Calculated properties

Within PBE0@PBE, a neutral oxygen-site vacancy (V<sub>O</sub>) (4-fold site) in orthorhombic HfO<sub>2</sub> (No. 29) (24 atoms per supercell) is found to have a theoretical largest spacing between adjacent energy levels near the Fermi level of 3.180 eV and a theoretical energy gap between occupied and unoccupied states of 2.968 eV. When undoped HfO2 (monoclinic, P21/c) is measured, the band gap is 5.7 eV.
Within GGA-PBEsol, the (010) facet of C54 Si<sub>2</sub>Ti (No. 70) (film thickness 10.2 Å) is found to have a work function of 4.67 eV. In experiments on Si2Ti (Fddd), the work function is 3.95 eV.
A neutral scandium-site vacancy (V<sub>Sc</sub>) in monoclinic Al<sub>2</sub>InN<sub>4</sub>Sc (No. 10) (32 atoms per supercell) was studied in GGA-PBE (remark: doubtful), where its net spin magnetisation per cell equals 1.016 μ_B.
Magnesium replacing tin (Mg<sub>Sn</sub>) in rock-salt SbSn (No. 225) (substitution level 1/16) was studied in r²SCAN, where its cell length a equals 6.125 Å, its average bond length at the dopant site (6 nearest neighbors) equals 3.038 Å and its volume change per atom equals -0.613 %.
The (100) facet of tetragonal AsGa<sub>3</sub>Sb<sub>2</sub> (No. 119) (film thickness 6.3 Å) was studied in r²SCAN+D4, where its VBM depth below vacuum equals 4.82 eV.
A neutral germanium antisite on the tungsten site (Ge<sub>W</sub>) in tetragonal GeSiW (No. 107) (27 atoms per supercell) was studied in GGA-PBE, where its mean density of states in a window of roughly ±0.4 eV centred on E<sub>F</sub> equals 0.246 states/eV per atom.
Within PBE+D2, monoclinic CdMgO<sub>3</sub>Zn (No. 8) is found to have a theoretical E<sub>g</sub> of 0.88 eV.
Within GGA-PBE, the (110) surface of CoPt2Ni (Pmmm) (8.6 Å film) (remark: doubtful: it includes the strain energy of another functional's geometry) is found to have a surface energy σ of 1.62 J/m2.
Within GGA-PBEsol, zinc replacing gallium (Zn<sub>Ga</sub>) in trigonal GaIn<sub>2</sub>SeTe<sub>2</sub> (No. 156) (substitution level 1/4) is found to have an energy of substitution of 0.05 eV.
Hafnium replacing tantalum (Hf<sub>Ta</sub>) (6-fold site) in hexagonal N<sub>3</sub>NbTa<sub>2</sub> (No. 190) (substitution level 1/12) was studied in r²SCAN, where its energy of substitution equals -1.34 eV.
Al3InN4 (Pm-3m) was studied in r²SCAN, where its average volume per atom equals 9.6 Å3/atom.
The (110) facet of tetragonal Al<sub>3</sub>CoIrPt (No. 99) (film thickness 4.1 Å) was studied in GGA-PBEsol, where its mean density of states in a window of roughly ±0.2 eV centred on E<sub>F</sub> equals 1.050 states/eV per atom.
The (110) facet of tetragonal AgGaS<sub>2</sub> (film thickness 8.0 Å) was studied in rev-vdW-DF2, where its electron affinity χ equals 4.46 eV.
The (110) facet of c-BN (film thickness 9.0 Å) was studied in RPBE, where its electron affinity χ equals 4.17 eV. As measured, BN (cubic, F-43m) has an electron affinity of -0.3 eV.
The (100) facet of tetragonal BCLa (No. 107) (film thickness 6.0 Å) was studied in LDA+SOC, where its mean density of states in a window of roughly ±0.2 eV centred on E<sub>F</sub> equals 0.576 states/eV per atom.
trigonal Al<sub>2</sub>CNZr<sub>4</sub> (No. 164) was studied in LAK, where its mean density of states in a window of roughly ±0.4 eV centred on E<sub>F</sub> equals 0.343 states/eV per atom.
Within LDA, the neutral fluorine interstitial (F<sub>i</sub>) in tetragonal Ge<sub>2</sub>PbSi (No. 115) (32 atoms per supercell) is found to have a mean density of states in a window of roughly ±0.4 eV centred on E<sub>F</sub> of 0.186 states/eV per atom.
Within GGA-PBE, the (110) facet of full-Heusler Fe<sub>2</sub>SnTi (film thickness 10.5 Å) (remark: doubtful) is found to have a mean density of states in a window of roughly ±0.2 eV centred on E<sub>F</sub> of 0.985 states/eV per atom.
A neutral iridium-site vacancy (V<sub>Ir</sub>) (next to 1 Al, 4 Be and 3 Ga) in rhombohedral AlBe<sub>2</sub>GaIr<sub>4</sub> (No. 166) (32-site supercell, all Δμ = 0 relative to the elemental phases) was studied in r²SCAN, where its formation enthalpy equals 2.07 eV.
Within LDA, the (10-10) facet of wurtzite CdTe (No. 186) (film thickness 4.0 Å) is found to have an electron affinity χ of 3.89 eV. In experiments on CdTe (cubic, F-43m), the electron affinity is 4.28 eV.
zinc-blende Si<sub>0.5</sub>Ge<sub>0.5</sub> was studied in r²SCAN, where its shear modulus (VRH average) equals 65.52 GPa, its modulus of elasticity (Hill average) equals 156.6 GPa, its ν<sub>VRH</sub> equals 0.195, its aggregate compressional wave velocity V<sub>P</sub> equals 6.641 km/s, its transverse elastic wave velocity in the polycrystal equals 4.088 km/s and its Θ<sub>D</sub> (elastic) equals 484.2 K.
The (11-20) facet of rhombohedral As<sub>2</sub>GeZn (No. 160) (film thickness 4.0 Å) was studied in r²SCAN (remark: doubtful: it includes the strain energy of another functional's geometry), where its surface energy σ equals 0.47 J/m2.
Within r²SCAN, a neutral Si vacancy (site 3 of 8) in HfTi7Si8 (Pm) (32-atom cell) is found to have an average outward displacement of the defect's nearest neighbors of -0.015 Å and a max. displacement of host atoms of 0.166 Å.
The (110) facet of cristobalite-like GeSe<sub>2</sub> (No. 122) (film thickness 14.3 Å) was studied in GGA-PBEsol, where its average nearest-neighbor distance equals 2.333 Å, its distance between the top and bottom atomic planes of the slab equals 14.17 Å and its shortest interatomic distance equals 2.166 Å.
Within r²SCAN, gallium replacing magnesium (Ga<sub>Mg</sub>) in rutile-type H<sub>2</sub>Mg (substitution level 1/16) (remark: doubtful: the moment doesn't fit the electron count, so bands are partly filled on this k-mesh) is found to have a net spin magnetisation per cell of 0.556 μ_B and a max. atomic spin moment m<sub>s</sub> of 0.160 μ_B.
Within GGA-PBEsol, the (010) surface of TaVO5 (P21/m) (5.6 Å film) is found to have a VBM depth below vacuum of 6.92 eV.
Within GGA-PBEsol, a (11-20) film of CrNiTe<sub>2</sub> (≈8 Å thick, Te → Se substitution at the outermost Te sites) is found to have a work function of 4.87 eV.
orthorhombic CN<sub>2</sub>Ti<sub>3</sub> (No. 71) was studied in GGA-PBEsol, where its mean density of states in a window of roughly ±0.4 eV centred on E<sub>F</sub> equals 0.335 states/eV per atom.
tetragonal O<sub>6</sub>Pb<sub>2</sub>TiZr (No. 99) was studied in GGA-PBE, where its cell length a equals 5.672 Å, its c lattice constant equals 4.434 Å, its mass density equals 7.560 g/cm3, its average nearest-neighbor distance equals 2.047 Å and its average distance from Pb to its 4 nearest neighbors equals 2.534 Å.
Zinc replacing silver (Zn<sub>Ag</sub>) (site 2 of 2) in orthorhombic Ag<sub>3</sub>In (No. 65) (+0.5% (110) epitaxial strain, dopant fraction 1/24) was studied in optB88-vdW, where its mean density of states in a window of roughly ±0.4 eV centred on E<sub>F</sub> equals 0.293 states/eV per atom.
monoclinic Ni<sub>3</sub>Sn<sub>4</sub> (No. 12) was studied in r²SCAN, where its cell length a equals 12.19 Å, its lattice parameter b equals 4.060 Å, its c lattice constant equals 5.208 Å, its mass density equals 8.691 g/cm3, its average nearest-neighbor distance equals 2.587 Å and its conventional-cell β equals 105.1 degrees. As measured, it has a = 12.214, b = 4.06, c = 5.219 Å (diffraction, on the paper's own axes) and a density of 8.65 g/cm³ (298 K).
Within r²SCAN, hexagonal ReSiZr (No. 189) is found to have a mean density of states in a window of roughly ±0.2 eV centred on E<sub>F</sub> of 0.253 states/eV per atom.